Relaxed structures from a DFT study of interstitial Ta in HfSiO4 (I41/amd)

They can include metastable forms and reference structures, such as a clean host or a free molecule. Learned potentials proposed many of the starting structures, and made any amorphous part.

A periodic cell (Hf16O64Si16Ta, atomic moments summing to 0.8 μB), relaxed in r2SCAN with forces of up to 0.15 eV/Å left:
97
Lattice="6.5812 -6.5812 5.9708 6.5812 6.5812 5.9708 -6.5812 -6.5812 5.9708" pbc="T T T"
O -1.221 -1.629 2.638
O 1.222 -1.611 2.632
Si 0.002 -1.637 3.709
Hf 3.374 1.642 4.039
O 3.275 -2.849 4.108
O 3.336 -0.437 4.17
O 0.029 -2.865 4.774
O 0.007 -0.428 4.776
Hf 0.166 -4.939 5.218
Si 3.298 -1.667 5.229
O 4.487 -4.943 5.376
O -4.671 -4.94 5.549
O -2.025 -4.937 5.559
O 2.191 -4.938 5.614
O 2.09 1.641 5.748
O 4.518 1.643 5.816
O 4.51 -1.713 6.309
O 2.085 -1.59 6.292
Hf 0.037 -1.669 6.685
Hf 6.568 -1.618 6.711
Hf 6.568 4.901 6.711
Si 3.452 -4.939 6.767
Si 3.274 1.642 6.858
O 0.242 -6.202 7.106
O 6.532 -6.124 7.146
O 6.535 -3.756 7.142
O 0.242 -3.675 7.108
Si -2.17 -4.939 7.165
O 6.603 0.417 7.156
O 6.605 2.866 7.155
Ta -4.937 -4.942 7.462
O 3.05 -6.203 7.817
O -3.242 -6.124 7.779
Si 5.462 -4.938 7.76
O -3.244 -3.757 7.782
O 3.048 -3.675 7.818
O 3.288 0.406 7.878
O 3.287 2.877 7.878
Hf -3.277 -8.261 8.213
Hf 3.254 -8.211 8.24
Si -0.161 -4.939 8.158
Hf 3.254 -1.668 8.241
Si 6.563 1.642 8.223
O 1.206 -8.286 8.633
O -1.218 -8.166 8.615
O -1.219 -1.713 8.616
O 5.359 -1.675 8.609
O 7.803 -1.688 8.601
O 1.205 -1.589 8.633
O 1.1 -4.94 9.311
O 5.356 1.644 9.279
O 7.798 1.641 9.285
O 5.317 -4.936 9.366
O 7.962 -4.94 9.374
O -1.196 -4.941 9.549
Si -0.007 -8.211 9.696
Hf 3.125 -4.939 9.706
Si -0.007 -1.667 9.696
Si 6.582 -1.661 9.679
Hf 9.851 1.641 9.668
Hf 3.301 1.642 9.78
O 3.281 -9.45 10.148
O 9.918 -2.861 10.141
O 3.285 -0.428 10.149
O 9.853 -0.449 10.078
O 3.265 -7.013 10.151
O 3.261 -2.865 10.152
O 6.591 -2.869 10.748
O 6.608 -0.432 10.743
O -0.045 -9.442 10.754
O 0.018 -7.03 10.818
O 0.018 -2.849 10.816
O -0.045 -0.437 10.755
Hf -0.082 -11.521 10.888
Hf 6.572 -4.939 11.115
Si 3.29 -8.242 11.216
Hf 0.021 -4.94 11.229
Si 3.289 -1.637 11.217
Si 9.879 -1.63 11.199
O 2.075 -4.941 11.61
O 4.516 -4.939 11.617
O 2.07 -8.267 12.293
O 4.512 -8.254 12.287
O 8.667 -1.707 12.263
O 2.069 -1.61 12.294
O 4.513 -1.629 12.287
O 11.091 -1.585 12.28
Si 3.309 -4.94 12.673
Hf 6.618 -1.629 12.654
O 6.583 -6.174 13.017
O 6.585 -3.703 13.018
O 3.269 -6.164 13.74
O 3.268 -3.716 13.741
Si 6.599 -4.939 14.038
Hf 3.303 -8.199 14.186
O 5.354 -4.938 15.08
O 7.782 -4.94 15.148

A periodic cell (Hf42O168Si42Ta, atomic moments summing to 0.7 μB), relaxed in r2SCAN:
253
Lattice="-13.1625 0 5.9708 -6.5812 -13.1625 0 3.2906 3.2906 14.927" pbc="T T T"
O -4.501 -8.232 0.342
Si -3.291 -4.927 0.747
O -6.715 -10.254 1.139
O -7.119 -12.719 1.3
O -9.912 -12.722 1.832
O -3.283 -6.144 1.827
O -3.312 -3.717 1.83
Si -6.582 -4.927 2.244
Hf -3.319 -1.641 2.234
Si -6.822 -11.406 2.256
O -5.37 -8.23 2.644
O -5.378 -1.636 2.649
O -7.803 -8.217 2.665
O -1.259 -1.732 2.672
O -5.461 -11.524 3.203
O -11.961 -11.509 3.309
O -7.798 -4.929 3.322
O -5.365 -4.94 3.321
O -7.891 -11.355 3.435
Si -6.578 -8.22 3.735
Hf -9.871 -4.938 3.733
Hf -3.291 -4.93 3.736
Si -6.587 -1.645 3.733
Hf -9.921 -11.509 3.758
O -9.905 -9.437 4.15
O -9.872 -7.007 4.148
O -3.292 -7.013 4.147
O -9.883 -2.858 4.131
O -3.31 -2.864 4.151
O -3.29 -0.424 4.151
O -13.131 -9.438 4.802
O -6.551 -9.438 4.817
O -13.16 -7.008 4.808
O -6.578 -7.005 4.815
O -6.558 -2.863 4.807
O -6.582 -0.423 4.807
O -0.048 -0.411 4.791
Hf -13.117 -11.51 5.198
Si -9.876 -8.223 5.228
Hf -13.159 -4.945 5.224
Hf -6.576 -4.931 5.229
Si -9.826 -1.654 5.216
Si -3.284 -1.646 5.225
Hf -6.608 -11.508 5.257
O -15.147 -11.355 5.519
O -11.076 -11.513 5.646
O -11.083 -4.942 5.632
O -8.652 -4.932 5.642
O -4.501 -4.946 5.64
O -2.071 -4.938 5.639
O -8.657 -11.526 5.687
O -17.578 -11.527 5.754
O -15.231 -8.221 6.292
O -11.087 -8.223 6.313
O -8.652 -8.238 6.299
O -4.509 -8.221 6.309
O -8.611 -1.735 6.284
O -2.063 -1.651 6.3
O -11.071 -1.612 6.276
O -4.493 -1.641 6.308
Si -9.873 -11.523 6.746
Si -16.215 -11.407 6.699
Hf -13.159 -8.229 6.717
Hf -6.578 -8.219 6.719
Si -9.871 -4.947 6.719
Si -3.286 -4.944 6.721
Hf -13.272 -1.685 6.676
Hf -6.552 -1.645 6.724
O -13.156 -10.299 7.134
O -6.578 -10.303 7.133
O -13.162 -6.166 7.133
O -6.58 -6.153 7.134
O -13.144 -3.747 7.116
O -6.553 -3.724 7.13
O -6.544 0.437 7.124
O 0.004 0.429 7.132
Ta -11.517 0.227 7.466
O -9.333 0.442 7.652
O -16.321 -10.255 7.817
O -9.881 -10.302 7.812
O -9.867 -6.168 7.792
O -3.286 -6.16 7.803
O -9.889 -3.748 7.811
O -3.281 -3.727 7.799
O -3.295 0.42 7.814
Si -13.139 -11.516 8.214
Hf -16.447 -8.197 8.225
Hf -9.871 -8.231 8.214
Hf -3.292 -8.233 8.213
Si -13.16 -4.947 8.209
Si -6.572 -4.936 8.213
Hf -3.266 -1.655 8.213
Si -0.002 1.643 8.215
Hf -9.761 -1.685 8.251
O -14.375 -8.215 8.626
O -11.943 -8.229 8.628
O -7.795 -8.229 8.621
O -5.362 -8.225 8.626
O -7.708 -1.666 8.62
O -5.309 -1.648 8.637
O -1.199 -1.648 8.619
O -11.961 -1.614 8.653
O -14.332 -11.48 9.327
O -11.924 -11.521 9.291
O -14.379 -4.933 9.288
O -11.948 -4.946 9.295
O -7.791 -4.932 9.29
O -5.357 -4.942 9.295
O -1.219 1.643 9.29
O 1.214 1.645 9.288
Hf -16.43 -11.542 9.645
Si -13.16 -8.225 9.705
Si -6.58 -8.227 9.703
Hf -9.869 -4.945 9.701
Hf -3.286 -4.946 9.711
Si -13.207 -1.654 9.711
Si -6.519 -1.649 9.716
Si 0.015 -1.647 9.701
Hf -3.292 1.639 9.717
O -16.478 -9.451 10.114
O -9.87 -9.446 10.12
O -9.871 -7.013 10.113
O -3.268 -7.02 10.136
O -9.84 -2.877 10.139
O -3.271 -2.871 10.121
O -9.791 -0.439 10.112
O -3.269 -0.436 10.125
O -13.153 -9.436 10.79
O -6.584 -9.446 10.778
O -13.165 -7.008 10.784
O -6.58 -7.011 10.782
O -13.151 -2.859 10.796
O -6.547 -2.864 10.794
O -6.551 -0.432 10.791
O 0.008 -0.43 10.777
Hf -13.167 -11.513 11.197
Si -16.46 -8.238 11.194
Si -9.875 -8.228 11.194
Si -3.276 -8.239 11.218
Hf -13.159 -4.94 11.196
Hf -6.577 -4.937 11.2
Si -3.276 -1.654 11.199
Si -9.847 -1.647 11.201
Hf -0.009 1.646 11.191
O -17.681 -11.544 11.561
O -15.241 -11.526 11.604
O -11.087 -4.937 11.606
O -8.652 -4.941 11.607
O -4.502 -4.947 11.615
O -2.07 -4.934 11.607
O -4.513 1.64 11.607
O -2.082 1.643 11.611
O 2.064 1.639 11.592
O -15.241 -8.234 12.271
O -11.093 -8.221 12.271
O -8.661 -8.224 12.273
O -4.506 -8.241 12.278
O -8.642 -1.652 12.29
O -4.494 -1.652 12.279
O -2.064 -1.652 12.282
O -11.082 -1.626 12.258
Hf -13.168 -8.227 12.683
Hf -6.583 -8.221 12.685
Si -9.87 -4.933 12.683
Si -3.283 -4.949 12.692
Hf -13.153 -1.649 12.69
Hf -6.569 -1.645 12.694
Hf 0.005 -1.645 12.686
Si -9.891 1.639 12.662
Si -3.301 1.643 12.688
O -13.17 -10.3 13.103
O -6.609 -10.302 13.092
O -13.164 -6.153 13.101
O -6.59 -6.144 13.095
O -13.156 -3.719 13.104
O -6.58 -3.715 13.102
O -6.587 0.427 13.106
O -0.03 0.428 13.09
O -16.48 -10.306 13.749
O -9.895 -10.3 13.759
O -3.266 -6.162 13.771
O -9.876 -6.147 13.763
O -9.874 -3.714 13.761
O -3.285 -3.724 13.768
O -9.888 0.43 13.756
O -3.305 0.425 13.765
Hf -3.318 -8.251 14.235
Hf -9.878 -8.224 14.165
Si -13.16 -4.937 14.181
Si -6.583 -4.931 14.179
Hf -9.861 -1.64 14.179
Hf -3.287 -1.643 14.18
Si -6.596 1.645 14.18
Si -0.06 1.644 14.168
O -14.384 -8.232 14.586
O -11.95 -8.225 14.591
O -7.824 -8.228 14.59
O -5.416 -8.188 14.555
O -11.934 -1.646 14.588
O -7.794 -1.645 14.6
O -5.36 -1.646 14.596
O -1.217 -1.645 14.596
O -1.271 1.647 15.247
O -14.375 -4.938 15.262
O -11.945 -4.938 15.261
O -7.8 -4.93 15.257
O -5.369 -4.92 15.26
O -7.811 1.646 15.26
O -5.383 1.647 15.263
O 1.129 1.625 15.264
Si -13.169 -8.229 15.663
Si -6.609 -8.221 15.667
Hf -9.871 -4.93 15.666
Hf -3.295 -4.906 15.661
Si -6.577 -1.644 15.676
Hf -9.881 1.647 15.663
Hf -3.316 1.647 15.672
O -16.441 -9.446 16.091
O -9.871 -9.444 16.069
O -9.864 -7.003 16.07
O -9.871 -2.858 16.081
O -3.292 -2.851 16.088
O -9.866 -0.424 16.085
O -3.295 -0.424 16.089
O -13.172 -9.442 16.748
O -13.172 -7.014 16.747
O -6.593 -7.004 16.748
O -13.155 -2.863 16.75
O -6.577 -2.858 16.758
O -6.581 -0.425 16.751
Si -9.873 -8.224 17.136
Hf -13.164 -4.931 17.164
Hf -6.583 -4.933 17.166
Si -9.87 -1.644 17.163
Hf -6.59 1.643 17.164
O -11.09 -4.942 17.581
O -8.656 -4.924 17.568
O -4.517 1.644 17.584
O -8.66 1.664 17.592
O -11.091 -8.232 18.194
O -11.088 -1.652 18.24
O -8.653 -1.645 18.242
O -15.23 -8.257 18.291
Hf -13.139 -8.218 18.623
Si -9.867 -4.931 18.653
Si -9.893 1.643 18.651
O -13.191 -6.149 19.065
O -13.165 -3.717 19.07
O -6.533 2.881 19.093
O -9.901 0.413 19.713
O -9.948 2.85 19.742
Si -13.165 -4.933 20.149
O -11.947 -1.638 20.564

A periodic cell (Hf42O168Si42Ta, atomic moments summing to 0.8 μB), relaxed in r2SCAN with forces of up to 0.13 eV/Å left:
253
Lattice="-13.1625 0 5.9708 -6.5812 -13.1625 0 3.2906 3.2906 14.927" pbc="T T T"
O -4.514 -8.253 0.345
Si -3.294 -4.929 0.742
O -6.637 -12.701 1.176
O -6.636 -10.334 1.166
O -10.131 -12.78 1.845
Si -7.705 -11.515 1.792
O -3.287 -6.154 1.818
O -3.29 -3.72 1.823
Si -6.585 -4.931 2.241
Hf -3.332 -1.625 2.239
O -7.797 -8.264 2.634
O -5.358 -8.255 2.638
O -5.388 -1.692 2.648
O -1.215 -1.61 2.635
O -7.797 -4.933 3.321
O -5.361 -4.938 3.309
O -11.999 -11.52 3.352
O -7.812 -11.514 3.41
Si -6.579 -8.248 3.719
Hf -9.872 -4.93 3.732
Hf -3.289 -4.911 3.728
Si -6.596 -1.663 3.732
Hf -9.941 -11.511 3.761
O -9.864 -6.999 4.141
O -3.28 -6.999 4.134
O -3.277 -2.855 4.137
O -9.88 -9.434 4.16
O -9.875 -2.853 4.169
O -3.294 -0.426 4.16
O -6.557 -9.453 4.806
O -13.159 -9.446 4.798
O -13.176 -7.017 4.82
O -6.579 -7.019 4.787
O -6.59 -2.872 4.816
O -6.574 -0.437 4.797
O 0.023 -0.419 4.808
Hf -13.094 -11.523 5.196
Hf -6.565 -11.518 5.201
Si -9.858 -8.209 5.224
Hf -13.165 -4.961 5.229
Hf -6.582 -4.942 5.224
Si -9.874 -1.625 5.237
Si -3.272 -1.649 5.227
O -15.223 -11.52 5.547
O -17.845 -11.521 5.552
O -11.036 -11.514 5.605
O -11.092 -4.934 5.648
O -8.657 -4.939 5.636
O -4.506 -4.919 5.622
O -2.074 -4.913 5.623
O -8.625 -11.514 5.667
O -15.239 -8.263 6.322
O -11.066 -8.179 6.308
O -8.64 -8.22 6.296
O -4.498 -8.217 6.295
O -4.482 -1.686 6.306
O -11.096 -1.618 6.319
O -8.657 -1.609 6.323
O -2.055 -1.642 6.302
Si -9.849 -11.514 6.726
Hf -13.122 -8.246 6.718
Hf -6.576 -8.233 6.711
Si -9.869 -4.941 6.716
Si -3.29 -4.917 6.701
Hf -13.182 -1.687 6.708
Hf -6.54 -1.638 6.714
O -12.903 -10.253 7.112
O -6.573 -10.3 7.129
O -13.165 -6.153 7.133
O -6.579 -6.154 7.116
O -13.167 -3.719 7.138
O -6.587 -3.723 7.128
O -6.322 0.377 7.109
O 0.008 0.425 7.131
Si -15.329 -11.518 7.164
Ta -18.098 -11.518 7.464
O -16.398 -10.334 7.782
O -9.872 -10.293 7.795
O -9.862 -6.145 7.805
O -3.29 -6.138 7.764
O -9.866 -3.716 7.79
O -3.283 -3.712 7.794
O -3.293 0.427 7.794
O -9.816 0.461 7.789
Si -13.287 -11.52 8.161
Hf -16.434 -8.186 8.219
Hf -9.868 -8.226 8.21
Hf -3.282 -8.213 8.179
Si -13.16 -4.943 8.214
Si -6.582 -4.94 8.202
Hf -9.851 -1.687 8.226
Hf -3.286 -1.638 8.215
Si -0.012 1.644 8.208
O -14.366 -8.276 8.629
O -11.931 -8.185 8.64
O -7.798 -8.225 8.603
O -5.362 -8.219 8.61
O -5.348 -1.686 8.638
O -11.94 -1.62 8.611
O -7.783 -1.596 8.63
O -1.213 -1.649 8.625
O -11.992 -11.519 9.28
O -14.38 -4.936 9.284
O -11.94 -4.929 9.286
O -7.802 -4.933 9.279
O -5.365 -4.938 9.276
O -1.236 1.638 9.277
O 1.205 1.641 9.293
O -18.352 -11.515 9.376
O -14.322 -11.517 9.541
Hf -9.929 -11.515 9.683
Si -13.147 -8.228 9.717
Si -6.585 -8.225 9.684
Hf -9.867 -4.954 9.71
Hf -3.293 -4.912 9.677
Si -0.001 -1.652 9.708
Si -13.16 -1.625 9.694
Si -6.563 -1.642 9.715
Hf -16.35 -11.523 9.998
O -3.278 -6.985 10.035
O -16.425 -9.432 10.138
O -9.883 -9.442 10.113
O -9.866 -7.011 10.121
O -9.866 -2.87 10.112
O -3.279 -2.854 10.117
O -9.844 -0.448 10.145
O -3.299 -0.424 10.116
O -13.132 -9.423 10.819
O -6.606 -9.448 10.752
O -13.177 -6.994 10.776
O -6.611 -7.001 10.751
O -13.16 -2.852 10.763
O -6.597 -2.87 10.779
O -6.548 -0.448 10.819
O 0.001 -0.437 10.787
Si -3.288 -8.209 11.076
Si -16.439 -8.203 11.198
Si -9.896 -8.231 11.195
Hf -13.161 -4.931 11.195
Hf -6.587 -4.936 11.187
Si -9.862 -1.672 11.215
Si -3.289 -1.638 11.195
Hf -6.517 1.647 11.236
Hf -0.021 1.643 11.179
O -11.09 -4.941 11.606
O -8.663 -4.928 11.603
O -4.511 -4.921 11.588
O -2.08 -4.925 11.6
O -2.067 1.636 11.603
O 2.067 1.636 11.603
O -4.479 1.652 11.606
O -17.645 -11.534 11.711
O -15.214 -11.536 11.77
O -4.53 -8.208 12.114
O -15.23 -8.217 12.281
O -11.097 -8.216 12.28
O -8.684 -8.233 12.278
O -11.082 -1.656 12.284
O -8.652 -1.659 12.295
O -4.5 -1.654 12.28
O -2.074 -1.639 12.277
Hf -6.646 -8.229 12.648
Hf -13.142 -8.225 12.705
Si -9.875 -4.942 12.688
Si -3.301 -4.909 12.668
Hf -0.002 -1.651 12.689
Hf -13.152 -1.639 12.692
Hf -6.576 -1.646 12.696
Si -3.268 1.651 12.689
Si -9.874 1.628 12.807
O -13.139 -10.296 13.132
O -6.612 -10.321 13.064
O -13.164 -6.144 13.096
O -6.614 -6.134 13.064
O -13.16 -3.714 13.093
O -6.565 -3.712 13.104
O -6.552 0.42 13.132
O 0.013 0.413 13.108
O -3.318 -6.134 13.738
O -16.465 -10.295 13.818
O -9.861 -10.301 13.771
O -9.864 -6.156 13.768
O -9.884 -3.726 13.766
O -3.297 -3.711 13.772
O -9.885 0.404 13.849
O -3.297 0.43 13.763
Hf -3.394 -8.221 13.886
Hf -9.815 -8.227 14.201
Si -13.162 -4.93 14.175
Si -6.599 -4.94 14.169
Hf -9.87 -1.669 14.207
Hf -3.296 -1.627 14.174
Si -6.579 1.644 14.2
Si -0.016 1.647 14.167
O -5.421 -8.228 14.343
O -14.368 -8.222 14.59
O -11.927 -8.219 14.606
O -7.751 -8.224 14.603
O -11.945 -1.655 14.603
O -1.223 -1.653 14.597
O -7.798 -1.644 14.607
O -5.361 -1.648 14.604
O -7.815 -4.895 15.245
O -1.232 1.605 15.244
O -5.379 -4.987 15.254
O -14.381 -4.926 15.252
O -11.949 -4.933 15.258
O -7.801 1.637 15.273
O -5.366 1.643 15.281
O 1.202 1.695 15.255
Si -13.151 -8.225 15.675
Si -6.457 -8.223 15.722
Hf -9.877 -4.943 15.668
Hf -3.312 -4.894 15.657
Si -6.58 -1.642 15.682
Hf -9.882 1.631 15.705
Hf -3.296 1.645 15.674
O -16.442 -9.449 16.037
O -9.871 -9.45 16.089
O -9.87 -7.007 16.089
O -9.88 -2.87 16.09
O -3.297 -2.866 16.094
O -9.873 -0.444 16.12
O -3.3 -0.436 16.079
O -13.172 -9.444 16.755
O -13.17 -7.006 16.753
O -6.841 -6.958 16.775
O -13.166 -2.867 16.761
O -6.576 -2.859 16.755
O -6.584 -0.428 16.767
Si -9.895 -8.229 17.157
Hf -13.173 -4.943 17.163
Hf -6.623 -4.944 17.17
Si -9.873 -1.665 17.182
Hf -6.587 1.652 17.173
O -11.107 -4.939 17.582
O -8.681 -4.895 17.578
O -8.665 1.635 17.589
O -4.523 1.639 17.588
O -15.261 -8.21 18.143
O -11.119 -8.228 18.216
O -11.089 -1.668 18.261
O -8.657 -1.662 18.261
Hf -13.179 -8.226 18.683
Si -9.89 -4.933 18.657
Si -9.887 1.621 18.656
O -13.187 -6.163 19.076
O -13.165 -3.729 19.092
O -6.605 2.871 19.077
O -9.884 0.418 19.75
O -9.901 2.85 19.717
Si -13.165 -4.957 20.161
O -11.946 -1.645 20.57

A periodic cell (Hf16O64Si16Ta, charge +2, atomic moments summing to 0.8 μB), relaxed in r2SCAN with forces of up to 0.47 eV/Å left:
97
Lattice="6.5812 -6.5812 5.9708 6.5812 6.5812 5.9708 -6.5812 -6.5812 5.9708" pbc="T T T"
Ta 1.719 0.084 1.895
O 1.16 -1.777 2.679
O -1.266 -1.725 2.661
Hf 3.385 1.719 3.743
Si -0.085 -1.686 3.763
O 3.124 -0.432 4.003
O 3.355 -2.874 4.157
O -0.027 -2.876 4.843
O -0.029 -0.409 4.769
Hf 0.031 -4.94 5.205
Si 3.246 -1.613 5.184
O -2.095 -4.812 5.489
O 4.485 -4.957 5.622
O 2.069 -4.926 5.635
O 2.076 1.634 5.571
O 4.511 1.613 5.62
O -4.622 -5.157 6.145
O 4.484 -1.536 6.24
O 2.046 -1.636 6.277
Si -3.095 -4.856 6.713
Si 3.276 -4.926 6.722
Hf -0.021 -1.643 6.734
Hf 6.566 -1.607 6.7
Si 3.272 1.639 6.672
Hf 6.477 4.846 6.681
O -0.011 -6.139 7.114
O -0.02 -3.716 7.134
O 6.405 -3.675 7.087
O 6.614 0.42 7.116
O 6.596 2.829 7.091
O 6.274 -6.138 7.265
O -2.814 -6.143 7.706
O 3.294 -6.132 7.809
O -3.164 -3.7 7.827
O 3.298 -3.697 7.782
O 3.265 0.437 7.77
O 3.278 2.859 7.751
Hf -3.095 -8.428 8.212
Hf 3.273 -8.206 8.207
Si 0.012 -4.932 8.205
Si 6.345 -4.781 8.233
Hf 3.272 -1.644 8.191
Si 6.621 1.632 8.186
O -1.123 -8.254 8.625
O 1.26 -8.206 8.618
O 7.775 -1.669 8.611
O -1.22 -1.611 8.643
O 1.213 -1.615 8.624
O 5.337 -1.648 8.624
O 7.73 -4.866 9.159
O 5.388 1.642 9.227
O -1.164 -4.899 9.333
O 1.226 -4.939 9.278
O 7.808 1.647 9.294
O 5.278 -4.803 9.4
Hf 3.366 1.658 9.574
Si 0.074 -8.233 9.711
Hf 3.237 -4.935 9.741
Si 6.565 -1.651 9.698
Si 0.005 -1.618 9.711
Hf 9.87 1.617 9.71
O 3.222 -9.479 10.123
O 3.297 -7.022 10.122
O 3.204 -2.842 10.132
O 9.848 -2.844 10.118
O 3.309 -0.381 10.142
O 9.852 -0.425 10.115
O 0.049 -9.452 10.78
O 0.03 -7.012 10.774
O 0.013 -2.852 10.778
O 6.617 -2.869 10.784
O 0.006 -0.424 10.836
O 6.558 -0.427 10.772
Hf -0.07 -11.491 11.192
Si 3.277 -8.246 11.194
Hf 0.02 -4.947 11.183
Si 3.315 -1.622 11.193
Si 9.838 -1.63 11.191
Hf 6.55 -4.921 11.26
O 2.076 -4.969 11.608
O 4.51 -4.962 11.658
O 4.55 -1.764 12.244
O 2.066 -8.262 12.282
O 4.503 -8.237 12.267
O 11.046 -1.655 12.268
O 8.641 -1.616 12.274
O 2.121 -1.543 12.347
Si 3.28 -5.008 12.694
Hf 6.612 -1.64 12.681
O 6.623 -6.144 13.121
O 6.645 -3.724 13.132
O 3.274 -6.202 13.778
O 3.261 -3.816 13.785
Hf 3.278 -8.214 14.181
Si 6.63 -4.939 14.22
O 5.385 -4.938 15.271
O 7.825 -4.948 15.353

A periodic cell (Hf16O64Si16Ta, charge -5), relaxed in r2SCAN with forces of up to 0.11 eV/Å left:
97
Lattice="6.5812 -6.5812 5.9708 6.5812 6.5812 5.9708 -6.5812 -6.5812 5.9708" pbc="T T T"
Ta 1.409 1.382 1.419
O 1.069 -1.872 2.64
O -1.665 -2.474 3.466
Si -0.233 -1.71 3.657
Hf 3.283 1.699 3.959
O 3.256 -2.789 4.083
O 3.243 -0.392 4.146
O -0.066 -0.48 4.763
O 0.25 -2.851 4.864
Hf 0.251 -4.893 5.227
Si 3.296 -1.622 5.2
O 4.559 -4.715 5.369
O -4.543 -5.088 5.46
O -1.977 -4.815 5.546
O 2.287 -5.006 5.631
O 2.07 1.671 5.749
O 4.489 1.671 5.767
O 4.53 -1.616 6.246
O 2.13 -1.554 6.313
Hf 0.065 -1.663 6.625
Hf 6.612 -1.649 6.627
Hf 6.713 5.207 6.652
Si 3.661 -5.003 6.784
Si 3.273 1.668 6.835
O 6.853 -3.589 6.872
O 0.188 -6.138 7.075
Si -2.247 -4.834 7.148
O 0.304 -3.647 7.124
O 6.656 0.452 7.125
O 6.548 2.895 7.125
O -3.205 -6.101 7.763
O -3.322 -3.721 7.804
O 3.279 -3.687 7.764
O 3.326 0.421 7.839
O 3.004 -6.167 7.872
Si 5.677 -5.571 7.872
O 3.269 2.898 7.863
Si -0.206 -4.879 8.15
Hf -3.429 -8.16 8.185
Hf 3.322 -1.658 8.195
Si 6.594 1.674 8.2
Hf 3.397 -8.188 8.302
O 5.508 -7.238 8.3
O 1.205 -8.171 8.538
O -1.255 -8.054 8.562
O -1.181 -1.684 8.564
O 1.262 -1.567 8.613
O 5.415 -1.648 8.559
O 7.865 -1.644 8.645
O 1.091 -4.869 9.287
O 5.417 1.528 9.284
O 7.847 1.668 9.269
O 5.234 -4.937 9.397
O 7.916 -4.911 9.432
O -1.217 -4.918 9.537
Si -0.011 -8.09 9.604
Hf 3.149 -4.936 9.678
Si 0.026 -1.617 9.655
Si 6.612 -1.642 9.66
Hf 9.921 1.698 9.686
Hf 3.319 1.714 9.803
O 3.322 -2.857 10.079
O 9.95 -2.821 10.136
O 3.362 -0.434 10.097
O 9.96 -0.414 10.08
O 2.756 -9.476 10.247
O 3.29 -7.016 10.171
O -0.077 -9.324 10.621
O 6.566 -2.853 10.724
O -0.031 -0.367 10.684
O 6.642 -0.421 10.736
O 0.055 -6.939 10.756
O 0.049 -2.796 10.758
Hf 0.057 -11.384 10.96
Hf 6.541 -4.948 11.056
Si 3.261 -8.283 11.196
Hf 0.005 -4.856 11.235
Si 3.366 -1.647 11.158
Si 9.923 -1.597 11.202
O 2.079 -4.895 11.6
O 4.505 -4.896 11.645
O 4.515 -8.361 12.243
O 2.143 -1.75 12.21
O 8.671 -1.671 12.2
O 4.562 -1.611 12.232
O 2.118 -8.078 12.34
O 11.122 -1.593 12.285
Hf 6.638 -1.592 12.639
Si 3.294 -4.896 12.687
O 6.583 -6.155 12.99
O 6.578 -3.675 13.011
O 3.303 -6.13 13.741
O 3.268 -3.671 13.747
Si 6.599 -4.92 14.032
Hf 3.312 -8.191 14.164
O 5.356 -4.929 15.056
O 7.823 -4.936 15.08

A periodic cell (Hf16O64Si16Ta, charge -5, atomic moments summing to 1.5 μB), relaxed in r2SCAN with forces of up to 0.32 eV/Å left:
97
Lattice="6.5812 -6.5812 5.9708 6.5812 6.5812 5.9708 -6.5812 -6.5812 5.9708" pbc="T T T"
Ta 1.414 1.361 1.434
O 1.078 -1.788 2.599
O -1.654 -2.47 3.484
Si -0.224 -1.693 3.638
Hf 3.258 1.695 3.979
O 3.261 -2.792 4.087
O 3.262 -0.397 4.146
O 0.286 -2.836 4.838
O -0.073 -0.473 4.756
Hf 0.243 -4.883 5.22
Si 3.306 -1.623 5.206
O -4.531 -5.079 5.433
O 4.569 -4.723 5.377
O -1.973 -4.793 5.548
O 2.288 -5.003 5.634
O 2.078 1.675 5.779
O 4.493 1.675 5.778
O 4.539 -1.628 6.252
O 2.137 -1.55 6.315
Hf 0.068 -1.661 6.612
Hf 6.619 -1.666 6.638
Hf 6.666 5.158 6.61
Si 3.66 -5.004 6.785
O 6.844 -3.609 6.876
Si 3.285 1.668 6.854
O 0.172 -6.133 7.078
Si -2.261 -4.843 7.148
O 0.295 -3.649 7.11
O 6.655 0.453 7.123
O 6.557 2.9 7.128
O -3.201 -6.141 7.711
O -3.355 -3.737 7.794
O 3.283 -3.688 7.77
O 3.336 0.417 7.849
O 3.006 -6.169 7.872
Si 5.682 -5.577 7.885
O 3.283 2.902 7.872
Si -0.225 -4.874 8.149
Hf -3.365 -8.187 8.201
Hf 3.328 -1.653 8.205
Si 6.599 1.674 8.2
Hf 3.4 -8.198 8.316
O 5.485 -7.242 8.288
O 1.21 -8.166 8.533
O -1.243 -8.068 8.568
O -1.185 -1.702 8.556
O 5.413 -1.651 8.566
O 1.262 -1.569 8.61
O 7.859 -1.643 8.642
O 1.081 -4.856 9.284
O 5.43 1.534 9.289
O 7.856 1.673 9.264
O 5.227 -4.932 9.394
O -1.229 -4.924 9.54
O 7.904 -4.882 9.477
Si 0.004 -8.094 9.606
Si 0.021 -1.619 9.642
Hf 3.141 -4.928 9.687
Si 6.609 -1.633 9.664
Hf 9.927 1.685 9.691
Hf 3.314 1.715 9.809
O 3.288 -2.855 10.099
O 9.948 -2.822 10.127
O 3.384 -0.439 10.101
O 9.959 -0.417 10.081
O 2.755 -9.449 10.223
O 3.291 -7.001 10.176
O -0.074 -9.33 10.618
O 6.554 -2.836 10.734
O -0.051 -0.37 10.671
O 6.645 -0.411 10.737
O 0.065 -6.943 10.754
O 0.048 -2.788 10.764
Hf 0.079 -11.387 10.951
Hf 6.552 -4.935 11.062
Si 3.267 -8.276 11.19
Hf -0.005 -4.872 11.23
Si 3.356 -1.638 11.172
Si 9.915 -1.604 11.196
O 2.07 -4.894 11.606
O 4.499 -4.898 11.643
O 4.515 -8.368 12.24
O 2.136 -1.676 12.24
O 8.666 -1.67 12.195
O 4.555 -1.635 12.246
O 2.121 -8.087 12.338
O 11.118 -1.618 12.273
Hf 6.639 -1.588 12.636
Si 3.293 -4.906 12.686
O 6.577 -6.161 12.989
O 6.572 -3.671 13.011
O 3.303 -6.141 13.739
O 3.267 -3.681 13.748
Si 6.595 -4.921 14.024
Hf 3.311 -8.205 14.162
O 5.357 -4.927 15.055
O 7.819 -4.934 15.067
